Simulation summary

Na<sub>2</sub>RhSbSe<sub>4</sub> (No. 10), 1 + 1 superlattice by r2SCAN → calculated band gap 0.00 eV
CsRhS<sub>2</sub> (No. 166) by HISS → calculated band gap 2.75 eV
WZ InP by LDA → calculated band gap 0.67 eV [experiment: InP (P63mc): band gap 1.42 eV (nanostructure, 300 K, photoluminescence)]
Os<sub>8</sub>AlGa (No. 83), 1 + 1 superlattice by r2SCAN → calculated band gap 0.00 eV